Relaxed structures from a DFT study of interstitial N in Cu2O (Pn-3m)

They can include metastable forms and reference structures, such as a clean host or a free molecule. Learned potentials proposed many of the starting structures, and made any amorphous part.

A periodic cell (Cu36NO18, charge +2, atomic moments summing to 0.9 μB), relaxed in r2SCAN:
55
Lattice="0 -4.2466 -8.4931 -8.4931 0 4.2466 -4.2466 8.4931 0" pbc="T T T"
O -3.287 1.19 -7.544
Cu -2.243 0.17 -6.432
Cu -4.279 2.242 -6.417
Cu -4.316 -2.097 -6.347
Cu -6.44 -0.088 -6.294
Cu -6.425 4.291 -6.306
O -1.119 -0.812 -5.371
O -9.415 3.2 -5.253
O -5.331 3.225 -5.276
O -5.381 -1.122 -5.197
Cu -1.944 -2.014 -4.256
Cu -4.28 0.028 -4.261
Cu -10.602 2.156 -4.318
Cu -4.176 4.284 -4.31
Cu -6.594 -2.15 -4.203
Cu -8.485 -0.05 -4.208
Cu -6.359 2.137 -4.204
Cu -8.297 4.289 -4.189
O -3.144 1.082 -3.261
O -7.803 -3.218 -3.18
O -7.423 1.047 -3.166
N -9.596 5.308 -3.173
O -7.038 5.281 -3.176
Cu -8.716 -2.022 -2.159
Cu -2.135 -0.057 -2.221
Cu -8.281 6.312 -2.192
Cu -4.183 6.327 -2.221
Cu -6.307 0.016 -2.124
Cu -4.211 2.018 -2.096
Cu -8.487 2.12 -2.103
Cu -6.159 4.143 -2.06
Cu -10.823 4.273 -2.131
O -5.183 -1.09 -1.172
O -9.581 3.267 -1.155
O -5.368 7.296 -1.192
O -5.262 2.995 -0.955
Cu -0.243 -0.059 -0.057
Cu -10.656 2.196 -0.106
Cu -6.4 6.263 -0.077
Cu -4.218 -0.031 -0.022
Cu -8.513 0.113 0.016
Cu -2.193 2.112 0.028
Cu -8.5 4.226 -0.005
Cu -4.272 4.203 0.01
Cu -10.474 6.404 -0.044
Cu -6.386 2.029 0.12
O -11.552 5.32 0.972
O -3.258 1.063 1.106
O -7.411 5.248 1.076
O -7.446 1.004 1.216
Cu -10.548 4.261 2.092
Cu -8.432 6.359 2.135
Cu -6.314 -0.082 2.171
Cu -8.494 2.083 2.261
O -9.601 3.176 3.231

A periodic cell (Cu36NO18, charge -1, atomic moments summing to 1.8 μB), relaxed in r2SCAN with forces of up to 0.15 eV/Å left:
55
Lattice="0 -4.2466 -8.4931 -8.4931 0 4.2466 -4.2466 8.4931 0" pbc="T T T"
O -3.117 1.169 -7.539
Cu -6.238 -0.264 -6.357
Cu -4.224 2.155 -6.429
Cu -2.224 0.2 -6.264
Cu -6.406 4.28 -6.302
Cu -4.266 -2.216 -6.226
O -9.152 2.778 -5.67
O -5.31 3.16 -5.317
O -5.358 -1.245 -5.07
O -1.324 -0.707 -4.933
Cu -10.39 2.06 -4.433
Cu -8.493 4.066 -4.389
Cu -8.484 -0.021 -4.267
Cu -4.26 4.265 -4.256
Cu -4.296 -0.041 -4.159
Cu -6.382 2.105 -4.242
Cu -2.266 -2.042 -4.069
N -10.426 4.434 -4.135
Cu -6.688 -2.112 -4.022
O -7.469 1.072 -3.156
O -3.165 1.11 -3.246
O -7.527 5.203 -3.185
O -8.046 -2.894 -2.934
Cu -8.613 2.199 -2.232
Cu -4.199 2.151 -2.153
Cu -6.358 4.222 -2.165
Cu -10.982 4.446 -2.167
Cu -6.395 0.029 -2.079
Cu -2.145 0.113 -2.075
Cu -8.511 6.341 -2.109
Cu -4.33 6.445 -2.087
Cu -8.855 -1.788 -1.802
O -9.745 3.317 -1.27
O -5.257 3.203 -1.09
O -5.296 -1.048 -1.048
O -5.328 7.585 -0.982
Cu -8.489 4.137 -0.198
Cu -10.7 2.245 -0.107
Cu -4.164 4.299 -0.077
Cu -6.231 6.263 -0.093
Cu -4.225 0.044 0.005
Cu -6.231 2.106 0.027
Cu -2.166 2.197 -0.016
Cu -10.661 6.409 0.006
Cu -8.469 0.158 0.224
O -7.1 4.882 0.772
O -3.172 1.116 1.089
O -11.747 5.37 1.086
O -7.205 1.072 1.194
Cu -8.134 5.965 1.812
Cu -6.079 -0.163 2.096
Cu -10.63 4.257 2.064
Cu -8.406 2.111 2.154
O -9.557 3.179 3.121
Cu -12.177 8.226 3.935

A periodic cell (Cu36NO18, charge -2, atomic moments summing to 0.9 μB), relaxed in r2SCAN:
55
Lattice="0 -4.2466 -8.4931 -8.4931 0 4.2466 -4.2466 8.4931 0" pbc="T T T"
O -3.123 1.173 -7.534
Cu -4.214 2.187 -6.424
Cu -6.193 -0.271 -6.333
Cu -2.243 0.182 -6.27
Cu -6.417 4.286 -6.278
Cu -4.262 -2.229 -6.216
O -5.302 3.177 -5.298
O -5.33 -1.251 -5.044
O -1.326 -0.707 -4.932
Cu -10.397 2.136 -4.416
Cu -8.471 4.052 -4.413
Cu -8.483 -0.026 -4.283
Cu -4.28 -0.022 -4.168
Cu -6.378 2.106 -4.241
N -10.431 4.349 -4.163
Cu -4.241 4.286 -4.245
Cu -2.273 -2.039 -4.065
Cu -6.686 -2.151 -4.029
O -3.151 1.123 -3.255
O -7.472 1.072 -3.167
O -7.548 5.21 -3.188
O -8.078 -2.895 -2.954
Cu -8.613 2.211 -2.253
Cu -4.192 2.171 -2.178
Cu -6.364 4.239 -2.177
Cu -10.985 4.467 -2.185
Cu -6.407 0.018 -2.091
Cu -2.158 0.118 -2.071
Cu -8.572 6.317 -2.116
Cu -4.331 6.465 -2.058
Cu -8.851 -1.794 -1.795
O -9.739 3.327 -1.271
O -5.25 3.22 -1.112
O -5.312 -1.046 -1.046
O -5.375 7.584 -0.965
Cu -8.464 4.082 -0.185
Cu -10.678 2.252 -0.108
Cu -4.161 4.297 -0.067
Cu -6.234 6.238 -0.079
Cu -4.258 0.043 0.022
Cu -6.226 2.105 -0.012
Cu -2.176 2.199 -0.017
Cu -10.669 6.412 0.012
Cu -8.472 0.175 0.213
O -7.065 4.828 0.773
O -3.174 1.104 1.082
O -11.748 5.393 1.116
O -7.196 1.084 1.166
Cu -8.108 5.918 1.803
Cu -10.627 4.289 2.094
Cu -6.083 -0.13 2.159
Cu -8.392 2.108 2.16
O -9.114 7.004 2.787
O -9.566 3.171 3.114
Cu -12.208 8.233 3.927

A periodic cell (Cu36NO18, charge -2, atomic moments summing to 0.9 μB), relaxed in r2SCAN:
55
Lattice="0 -4.2466 -8.4931 -8.4931 0 4.2466 -4.2466 8.4931 0" pbc="T T T"
O -3.18 1.132 -7.48
Cu -4.264 2.177 -6.39
Cu -6.431 4.288 -6.279
Cu -4.255 -2.165 -6.221
Cu -2.238 0.202 -6.209
O -9.152 2.654 -5.595
O -5.343 3.183 -5.281
O -5.334 -1.15 -5.083
O -1.267 -0.672 -4.901
Cu -10.445 1.948 -4.42
Cu -8.494 4.01 -4.37
Cu -8.492 -0.061 -4.284
Cu -2.209 2.252 -4.325
Cu -4.261 4.296 -4.265
Cu -4.252 0.014 -4.158
Cu -6.416 2.116 -4.219
N -10.388 4.525 -4.241
Cu -6.697 -2.057 -4.052
Cu -2.227 -2.005 -4.064
O -7.5 1.058 -3.156
O -3.113 1.103 -3.187
O -7.529 5.235 -3.236
O -8.086 -2.845 -2.985
Cu -8.65 2.201 -2.251
Cu -4.191 2.162 -2.152
Cu -6.379 4.249 -2.211
Cu -10.987 4.495 -2.243
Cu -6.401 0.021 -2.092
Cu -8.553 6.321 -2.15
Cu -2.089 0.099 -2.027
Cu -4.276 6.454 -2.042
Cu -8.826 -1.762 -1.792
O -9.812 3.306 -1.3
O -5.288 -1.049 -1.062
O -5.28 3.228 -1.139
O -5.303 7.56 -0.924
Cu -8.552 4.108 -0.234
Cu -6.246 6.245 -0.085
Cu -4.242 0.025 0.031
Cu -6.219 2.105 -0.019
Cu -2.169 2.173 -0.024
Cu -4.205 4.271 -0.045
Cu -10.645 6.407 0.004
Cu -8.396 0.19 0.227
O -7.141 4.847 0.714
O -3.187 1.115 1.098
O -11.738 5.379 1.09
O -7.113 1.068 1.195
Cu -8.168 5.901 1.799
Cu -6.239 4.024 2.109
Cu -10.631 4.24 2.051
Cu -6.032 -0.205 2.168
Cu -8.351 2.075 2.163
O -9.562 3.132 3.089
Cu -12.129 8.224 3.931

A periodic cell (Cu36NO18, atomic moments summing to 0.9 μB), relaxed in r2SCAN:
55
Lattice="0 -4.2466 -8.4931 -8.4931 0 4.2466 -4.2466 8.4931 0" pbc="T T T"
O -3.289 1.223 -7.593
Cu -2.268 0.216 -6.443
Cu -4.296 2.229 -6.434
Cu -4.339 -2.096 -6.283
Cu -6.41 4.296 -6.252
O -1.151 -0.735 -5.345
O -9.332 3.129 -5.313
O -5.33 3.183 -5.252
O -5.461 -1.106 -5.198
Cu -10.554 2.131 -4.372
Cu -1.938 -1.998 -4.266
Cu -4.325 -0.005 -4.251
Cu -2.174 2.164 -4.306
Cu -4.16 4.251 -4.306
Cu -6.646 -2.163 -4.158
Cu -8.498 -0.031 -4.208
Cu -6.374 2.095 -4.187
Cu -8.266 4.297 -4.191
O -3.184 1.048 -3.25
N -9.601 5.292 -3.218
O -6.972 5.259 -3.195
O -7.883 -3.188 -3.13
O -7.428 1.018 -3.119
Cu -2.139 -0.067 -2.225
Cu -10.839 4.283 -2.169
Cu -8.263 6.262 -2.223
Cu -4.16 6.351 -2.244
Cu -8.746 -1.948 -2.125
Cu -6.288 -0.001 -2.076
Cu -4.22 2.002 -2.07
Cu -8.515 2.124 -2.113
Cu -6.137 4.109 -2.07
O -9.644 3.22 -1.156
O -5.325 7.323 -1.207
O -5.089 -1.039 -1.132
O -5.274 2.974 -0.924
Cu -8.525 4.203 -0.076
Cu -6.367 6.262 -0.137
Cu -10.434 6.43 -0.072
Cu -4.172 0.029 0.039
Cu -0.248 -0.043 -0.042
Cu -8.512 0.146 0.048
Cu -4.285 4.211 0.006
Cu -2.217 2.179 0.06
Cu -6.389 2.005 0.162
O -11.545 5.35 0.923
O -7.389 5.208 0.963
O -3.222 1.116 1.181
O -7.44 0.989 1.278
Cu -10.57 4.263 2.044
Cu -6.432 4.178 2.143
Cu -8.392 6.292 2.055
Cu -6.263 -0.104 2.182
Cu -8.535 2.084 2.267
O -9.631 3.207 3.221

A periodic cell (Cu36NO18, atomic moments summing to 0.9 μB), relaxed in r2SCAN:
55
Lattice="0 -4.2466 -8.4931 -8.4931 0 4.2466 -4.2466 8.4931 0" pbc="T T T"
Cu -0.275 -4.103 -8.364
O -3.056 1.327 -7.66
Cu -4.192 2.259 -6.513
Cu -2.235 0.245 -6.408
Cu -6.405 4.274 -6.361
Cu -6.224 -0.227 -6.288
Cu -4.279 -2.147 -6.223
O -5.301 3.178 -5.344
O -1.427 -0.753 -5.082
O -5.326 -1.207 -5.017
Cu -10.358 2.243 -4.577
Cu -8.382 4.036 -4.571
Cu -6.318 2.083 -4.254
Cu -4.224 4.245 -4.273
Cu -2.304 -2.094 -4.154
Cu -8.451 -0.01 -4.245
Cu -4.279 0.004 -4.112
N -10.226 4.224 -4.006
Cu -6.557 -2.143 -3.929
O -7.482 5.08 -3.26
O -7.369 1.025 -3.15
O -3.176 1.164 -3.195
O -7.914 -2.976 -2.881
Cu -8.496 2.107 -2.166
Cu -10.861 4.363 -2.152
Cu -8.455 6.215 -2.152
Cu -4.251 6.428 -2.156
Cu -6.303 -0.05 -2.086
Cu -2.158 0.064 -2.125
Cu -4.225 2.153 -2.06
Cu -6.367 4.133 -2.131
Cu -8.89 -1.862 -1.856
O -9.644 3.228 -1.232
O -5.198 -1.141 -1.077
O -5.332 7.485 -1.092
O -5.274 3.189 -0.97
Cu -10.644 2.22 -0.057
Cu -8.416 4.065 -0.137
Cu -4.132 4.366 -0.088
Cu -6.213 6.198 -0.125
Cu -10.543 6.288 -0.058
Cu -4.209 0.014 -0.017
Cu -2.183 2.204 0.014
Cu -8.584 0.09 0.12
Cu -6.283 2.046 0.084
O -7.094 4.904 0.854
O -11.673 5.341 1.047
O -7.331 0.958 1.147
O -3.239 1.129 1.094
Cu -8.126 6.05 1.837
Cu -8.479 2.09 2.109
Cu -10.574 4.282 2.1
O -9.211 7.243 2.597
Cu -6.694 0.297 2.794
O -9.538 3.191 3.17

A periodic cell (Cu36NO18, charge +1, net moment 2 μB), relaxed in HSE06 with forces of up to 0.12 eV/Å left:
55
Lattice="0 -4.2466 -8.4931 -8.4931 0 4.2466 -4.2466 8.4931 0" pbc="T T T"
O -3.284 1.207 -7.541
Cu -2.236 0.178 -6.437
Cu -4.302 2.22 -6.401
Cu -4.338 -2.098 -6.311
Cu -6.428 4.283 -6.292
O -1.123 -0.794 -5.356
O -9.386 3.193 -5.259
O -5.332 3.223 -5.262
O -5.459 -1.097 -5.232
Cu -1.937 -2.023 -4.269
Cu -4.315 -0.005 -4.277
Cu -10.589 2.171 -4.312
Cu -2.154 2.153 -4.311
Cu -4.172 4.273 -4.29
Cu -6.605 -2.167 -4.186
Cu -8.499 -0.013 -4.21
Cu -6.371 2.132 -4.201
Cu -8.28 4.273 -4.177
O -3.178 1.038 -3.268
N -9.553 5.34 -3.255
O -7.826 -3.206 -3.171
O -7.006 5.261 -3.172
O -7.423 1.046 -3.147
Cu -2.152 -0.067 -2.222
Cu -10.748 4.31 -2.179
Cu -8.288 6.283 -2.2
Cu -4.168 6.333 -2.216
Cu -8.716 -1.998 -2.141
Cu -6.313 -0.008 -2.115
Cu -4.201 2.013 -2.097
Cu -8.501 2.125 -2.11
Cu -6.117 4.121 -2.063
O -5.15 -1.086 -1.162
O -5.367 7.303 -1.204
O -9.619 3.231 -1.14
O -5.24 2.984 -0.939
Cu -0.244 -0.067 -0.057
Cu -6.395 6.277 -0.092
Cu -10.481 6.405 -0.065
Cu -4.21 -0.01 0.001
Cu -8.497 0.102 0.034
Cu -2.21 2.139 0.048
Cu -8.518 4.208 -0.032
Cu -4.257 4.207 0.018
Cu -6.376 2.016 0.124
O -11.545 5.325 0.967
O -7.436 5.259 1.019
O -3.255 1.081 1.142
O -7.442 1.008 1.231
Cu -6.44 4.206 2.138
Cu -10.563 4.255 2.098
Cu -8.425 6.349 2.118
Cu -6.3 -0.062 2.198
Cu -8.521 2.098 2.236
O -9.599 3.184 3.241

A periodic cell (Cu36NO18, net moment 1 μB), relaxed in HSE06:
55
Lattice="0 -4.2466 -8.4931 -8.4931 0 4.2466 -4.2466 8.4931 0" pbc="T T T"
O -3.209 1.098 -7.511
Cu -4.284 2.138 -6.429
Cu -4.287 -2.124 -6.283
Cu -2.271 0.141 -6.265
Cu -6.391 4.278 -6.345
O -9.28 2.788 -5.564
O -5.33 3.18 -5.324
O -5.396 -1.144 -5.153
O -1.35 -0.731 -4.934
Cu -12.098 4.026 -4.511
Cu -10.498 1.922 -4.425
Cu -8.56 4.04 -4.391
Cu -6.386 2.104 -4.26
Cu -2.191 2.176 -4.298
Cu -4.27 4.258 -4.258
Cu -8.486 -0.018 -4.24
Cu -4.298 -0.017 -4.174
Cu -2.297 -2.067 -4.096
Cu -6.608 -2.048 -4.011
N -10.352 4.583 -4.014
O -7.45 1.07 -3.157
O -3.158 1.057 -3.183
O -7.578 5.174 -3.244
O -7.878 -2.804 -2.851
Cu -8.605 2.137 -2.177
Cu -4.225 2.124 -2.157
Cu -6.415 4.205 -2.208
Cu -6.369 0.034 -2.07
Cu -2.066 0.07 -2.061
Cu -10.882 4.473 -2.145
Cu -8.519 6.326 -2.131
Cu -4.203 6.418 -2.117
Cu -8.818 -1.77 -1.762
O -9.751 3.255 -1.233
O -5.269 -1.052 -1.052
O -5.302 3.2 -1.148
O -5.182 7.556 -1.017
Cu -8.504 4.148 -0.202
Cu -4.238 4.247 -0.071
Cu -6.221 6.344 -0.117
Cu -4.191 0.016 0.011
Cu -6.276 2.122 -0.023
Cu -2.109 2.159 0.022
Cu -10.599 6.379 0.007
Cu -8.484 0.16 0.176
O -7.192 5.038 0.753
O -7.222 1.072 1.142
O -3.186 1.125 1.107
O -11.68 5.303 1.051
Cu -8.221 6.062 1.847
Cu -6.158 -0.194 2.048
Cu -8.389 2.105 2.137
Cu -6.285 4.104 2.068
Cu -10.59 4.202 2.073
O -9.512 3.15 3.155

A periodic cell (Cu36NO18, charge -2, net moment 1 μB), relaxed in HSE06:
55
Lattice="0 -4.2466 -8.4931 -8.4931 0 4.2466 -4.2466 8.4931 0" pbc="T T T"
O -2.889 0.991 -7.11
Cu -6.194 3.824 -7.054
Cu -6.41 0.111 -6.376
Cu -4.163 -2.072 -6.241
Cu -1.915 -0.19 -6.185
Cu -4.039 2.198 -6.169
O -5.179 -0.818 -5.365
O -9.721 3.158 -5.365
O -0.928 -1.364 -5.198
O -5.144 3.361 -5.145
Cu -6.234 -1.923 -4.379
Cu -8.511 -0.045 -4.261
Cu -4.248 0.314 -4.256
Cu -8.583 4.128 -4.322
Cu -2.128 -2.338 -4.151
Cu -6.275 2.26 -4.243
Cu -10.56 2.036 -4.135
Cu -4.091 4.403 -4.091
Cu -12.491 3.958 -4.029
O -7.279 -3.038 -3.41
O -7.372 1.079 -3.331
O -3.296 1.514 -3.208
O -7.53 5.059 -3.182
Cu -2.384 0.173 -2.401
Cu -10.517 4.374 -2.283
Cu -8.374 -2.205 -2.196
Cu -6.327 0.066 -2.221
Cu -8.442 2.102 -2.242
Cu -8.529 6.294 -2.193
Cu -4.328 6.425 -2.188
Cu -6.373 4.188 -1.998
Cu -4.244 2.41 -1.939
O -6.021 7.077 -1.929
O -5.273 -0.985 -1.163
O -9.509 3.216 -1.243
O -5.234 3.361 -0.76
Cu -6.734 6.342 -0.33
Cu -10.606 2.357 -0.067
Cu -8.553 4.228 -0.07
Cu -8.474 -0.098 0.001
Cu -4.265 0.033 0.02
Cu -10.526 6.461 -0.025
Cu -2.18 2.004 0.142
Cu -6.364 2.217 0.105
Cu -4.661 4.974 0.093
N -5.035 6.755 0.653
O -7.517 1.111 1.009
O -7.616 5.267 1.074
O -3.24 0.974 1.242
O -11.47 5.458 1.197
Cu -6.523 0.001 2.09
Cu -8.6 2.074 2.14
Cu -8.627 6.356 2.111
Cu -10.56 4.271 2.261
O -9.632 3.061 3.297

A periodic cell (Cu36NO18, charge -3), relaxed in HSE06:
55
Lattice="0 -4.2466 -8.4931 -8.4931 0 4.2466 -4.2466 8.4931 0" pbc="T T T"
O -3.135 1.147 -7.535
Cu -4.21 2.207 -6.452
Cu -6.174 -0.271 -6.342
Cu -2.249 0.191 -6.268
Cu -6.39 4.264 -6.319
Cu -4.255 -2.251 -6.21
O -5.303 3.159 -5.301
O -5.293 -1.215 -5.062
O -1.367 -0.668 -4.9
Cu -10.41 2.179 -4.419
Cu -8.491 4.077 -4.385
Cu -8.499 -0.029 -4.272
Cu -6.409 2.112 -4.255
Cu -4.258 4.303 -4.277
Cu -4.279 0.008 -4.167
N -10.472 4.304 -4.194
Cu -2.272 -2.031 -4.055
Cu -6.648 -2.157 -4.037
O -7.479 1.072 -3.162
O -3.163 1.14 -3.237
O -7.506 5.216 -3.17
O -8.077 -2.817 -2.881
Cu -8.625 2.219 -2.26
Cu -4.206 2.174 -2.172
Cu -6.349 4.225 -2.177
Cu -10.95 4.467 -2.181
Cu -6.422 -0.014 -2.106
Cu -2.167 0.126 -2.074
Cu -8.598 6.285 -2.133
Cu -4.304 6.491 -2.058
Cu -8.91 -1.752 -1.765
O -9.722 3.303 -1.22
O -5.32 -1.064 -1.055
O -5.24 3.218 -1.111
O -5.398 7.578 -0.988
Cu -8.435 4.064 -0.184
Cu -10.667 2.252 -0.07
Cu -4.15 4.271 -0.059
Cu -6.229 6.236 -0.093
Cu -4.264 -0.003 0.037
Cu -6.233 2.104 -0.038
Cu -2.114 2.159 0.01
Cu -10.672 6.413 0.028
Cu -8.483 0.204 0.186
O -7.025 4.803 0.746
O -7.207 1.099 1.123
O -3.184 1.087 1.071
O -11.766 5.388 1.113
Cu -8.076 5.887 1.761
Cu -10.623 4.316 2.103
Cu -6.122 -0.124 2.203
Cu -8.373 2.097 2.179
O -9.057 6.965 2.742
O -9.569 3.171 3.106
Cu -12.264 8.262 3.963

A periodic cell (Cu36NO18, charge +2, net moment 1 μB), relaxed in HSE06:
55
Lattice="0 -4.2466 -8.4931 -8.4931 0 4.2466 -4.2466 8.4931 0" pbc="T T T"
O -3.27 1.203 -7.54
Cu -2.219 0.173 -6.444
Cu -4.307 2.2 -6.396
Cu -4.322 -2.11 -6.306
Cu -6.412 4.282 -6.312
O -1.12 -0.815 -5.362
O -9.39 3.202 -5.272
O -5.334 3.219 -5.268
O -5.432 -1.105 -5.228
Cu -1.955 -2.022 -4.272
Cu -4.298 -0.011 -4.264
Cu -10.583 2.181 -4.307
Cu -2.151 2.151 -4.307
Cu -4.183 4.267 -4.284
Cu -6.571 -2.185 -4.18
Cu -8.495 0.003 -4.214
Cu -6.363 2.125 -4.202
Cu -8.29 4.279 -4.177
O -3.174 1.047 -3.254
O -7.84 -3.207 -3.189
N -9.56 5.296 -3.201
O -7.024 5.27 -3.174
O -7.42 1.052 -3.142
Cu -8.735 -2.004 -2.169
Cu -2.15 -0.053 -2.207
Cu -10.799 4.298 -2.182
Cu -8.3 6.294 -2.201
Cu -4.188 6.337 -2.209
Cu -6.313 -0.011 -2.117
Cu -4.186 2.033 -2.09
Cu -8.495 2.138 -2.107
Cu -6.138 4.129 -2.058
O -5.388 7.3 -1.19
O -5.157 -1.08 -1.145
O -9.632 3.231 -1.143
O -5.229 3.002 -0.937
Cu -0.272 -0.054 -0.066
Cu -6.395 6.262 -0.072
Cu -10.498 6.395 -0.07
Cu -4.228 -0.005 0.025
Cu -8.486 0.093 0.016
Cu -8.523 4.204 -0.039
Cu -4.233 4.208 0.012
Cu -6.364 2.015 0.111
Cu -2.168 2.153 0.063
O -7.439 5.239 1.026
O -11.565 5.33 0.974
O -3.23 1.102 1.117
O -7.438 1.011 1.211
Cu -6.425 4.201 2.149
Cu -10.564 4.262 2.09
Cu -8.433 6.341 2.113
Cu -6.293 -0.049 2.182
Cu -8.516 2.106 2.213
O -9.595 3.188 3.236

A periodic cell (Cu36NO18, charge -1), relaxed in HSE06:
55
Lattice="0 -4.2466 -8.4931 -8.4931 0 4.2466 -4.2466 8.4931 0" pbc="T T T"
O -3.199 1.071 -7.458
Cu -4.271 2.143 -6.398
Cu -6.394 4.287 -6.336
Cu -4.266 -2.121 -6.238
Cu -2.223 0.141 -6.217
O -9.243 2.716 -5.532
O -5.345 3.176 -5.312
O -5.368 -1.129 -5.102
O -1.257 -0.732 -4.914
Cu -10.49 1.909 -4.38
Cu -8.557 4.012 -4.355
Cu -8.485 -0.019 -4.257
Cu -2.197 2.224 -4.32
Cu -4.27 4.276 -4.276
Cu -4.273 0.007 -4.154
Cu -6.415 2.12 -4.232
N -10.433 4.57 -4.243
Cu -2.242 -2.054 -4.088
Cu -6.665 -2.056 -4.031
O -3.128 1.094 -3.191
O -7.554 5.211 -3.243
O -7.48 1.076 -3.133
O -7.981 -2.824 -2.978
Cu -10.94 4.491 -2.256
Cu -4.205 2.148 -2.16
Cu -8.635 2.185 -2.199
Cu -6.398 4.231 -2.213
Cu -6.383 0.033 -2.068
Cu -2.08 0.076 -2.067
Cu -8.534 6.33 -2.144
Cu -4.27 6.393 -2.109
Cu -8.761 -1.77 -1.785
O -9.789 3.302 -1.264
O -5.26 -1.038 -1.053
O -5.288 3.218 -1.149
O -5.279 7.506 -1.004
Cu -8.54 4.139 -0.21
Cu -6.26 6.267 -0.095
Cu -4.205 0.036 0.029
Cu -6.238 2.128 -0.016
Cu -2.105 2.16 0.005
Cu -4.225 4.244 -0.046
Cu -10.604 6.395 0.001
Cu -8.406 0.16 0.215
O -7.201 4.95 0.773
O -3.183 1.143 1.108
O -11.699 5.335 1.053
O -7.148 1.079 1.175
Cu -8.214 6.005 1.853
Cu -8.358 2.107 2.144
Cu -6.273 4.075 2.112
Cu -10.608 4.222 2.059
Cu -6.058 -0.166 2.155
O -9.527 3.153 3.121
Cu -12.162 8.213 3.904

A periodic cell (Cu36NO18, charge -1, net moment 2 μB), relaxed in HSE06 with forces of up to 0.11 eV/Å left:
55
Lattice="0 -4.2466 -8.4931 -8.4931 0 4.2466 -4.2466 8.4931 0" pbc="T T T"
O -3.185 1.098 -7.491
Cu -4.271 2.141 -6.419
Cu -6.402 4.275 -6.332
Cu -4.264 -2.146 -6.238
Cu -2.235 0.159 -6.237
O -9.22 2.706 -5.564
O -5.33 3.169 -5.317
O -5.362 -1.142 -5.116
O -1.293 -0.696 -4.903
Cu -10.474 1.932 -4.412
Cu -8.498 -0.021 -4.252
Cu -2.198 2.224 -4.334
Cu -8.512 4.03 -4.349
Cu -4.282 4.272 -4.267
Cu -4.28 0.005 -4.162
Cu -6.413 2.117 -4.244
N -10.449 4.562 -4.196
Cu -2.247 -2.04 -4.078
Cu -6.65 -2.036 -4.037
O -3.138 1.102 -3.202
O -7.528 5.22 -3.214
O -7.468 1.058 -3.143
O -7.966 -2.805 -2.905
Cu -4.211 2.146 -2.161
Cu -8.621 2.181 -2.223
Cu -6.385 4.222 -2.201
Cu -10.941 4.469 -2.219
Cu -6.382 0.025 -2.066
Cu -2.095 0.085 -2.069
Cu -8.523 6.335 -2.131
Cu -4.26 6.405 -2.107
Cu -8.816 -1.757 -1.763
O -9.78 3.292 -1.289
O -5.284 3.206 -1.135
O -5.269 -1.046 -1.046
O -5.28 7.522 -1.012
Cu -8.528 4.131 -0.228
Cu -4.214 4.25 -0.055
Cu -6.256 6.279 -0.103
Cu -4.203 0.023 0.028
Cu -6.237 2.113 -0.006
Cu -2.111 2.162 0.006
Cu -10.608 6.393 0.014
Cu -8.42 0.169 0.217
O -7.181 4.937 0.75
O -3.183 1.133 1.103
O -11.706 5.329 1.053
O -7.155 1.071 1.185
Cu -8.209 5.97 1.836
Cu -8.363 2.101 2.147
Cu -6.264 4.066 2.096
Cu -10.606 4.219 2.055
Cu -6.083 -0.181 2.153
O -9.528 3.151 3.121
Cu -12.197 8.262 3.944

A periodic cell (Cu36NO18, charge +2, net moment 1 μB), relaxed in DD-RSH-CAM with forces of up to 0.14 eV/Å left:
55
Lattice="0 -4.2466 -8.4931 -8.4931 0 4.2466 -4.2466 8.4931 0" pbc="T T T"
O -3.268 1.192 -7.525
Cu -2.211 0.161 -6.439
Cu -4.305 2.196 -6.414
Cu -4.308 -2.108 -6.299
Cu -6.419 4.254 -6.312
O -1.093 -0.797 -5.359
O -9.398 3.178 -5.278
O -5.315 3.208 -5.264
O -5.443 -1.098 -5.24
Cu -1.926 -2.019 -4.288
Cu -4.304 -0.022 -4.272
Cu -2.164 2.148 -4.304
Cu -10.597 2.173 -4.301
Cu -4.17 4.27 -4.274
Cu -6.574 -2.2 -4.18
Cu -8.489 0.013 -4.209
Cu -6.353 2.131 -4.213
Cu -8.293 4.285 -4.169
O -3.199 1.054 -3.256
O -7.877 -3.216 -3.189
O -7.405 1.075 -3.16
N -9.558 5.305 -3.198
O -6.977 5.271 -3.186
Cu -8.718 -1.999 -2.152
Cu -2.16 -0.048 -2.212
Cu -10.8 4.303 -2.197
Cu -8.286 6.286 -2.207
Cu -4.191 6.347 -2.201
Cu -6.301 0 -2.112
Cu -8.507 2.137 -2.108
Cu -4.203 2.075 -2.129
Cu -6.122 4.139 -2.063
O -5.411 7.295 -1.198
O -5.138 -1.068 -1.133
O -9.653 3.218 -1.133
O -5.233 3 -0.953
Cu -0.296 -0.071 -0.062
Cu -6.412 6.274 -0.066
Cu -10.483 6.408 -0.053
Cu -4.191 -0.002 0.009
Cu -8.492 0.102 0.039
Cu -2.196 2.145 0.029
Cu -8.538 4.198 -0.042
Cu -4.255 4.226 0.011
Cu -6.356 2.01 0.109
O -7.455 5.241 1.034
O -11.55 5.324 0.999
O -3.232 1.078 1.136
O -7.437 1.02 1.217
Cu -6.425 4.19 2.133
Cu -10.544 4.277 2.096
Cu -6.301 -0.045 2.192
Cu -8.52 2.096 2.215
Cu -8.454 6.291 2.154
O -9.579 3.212 3.218
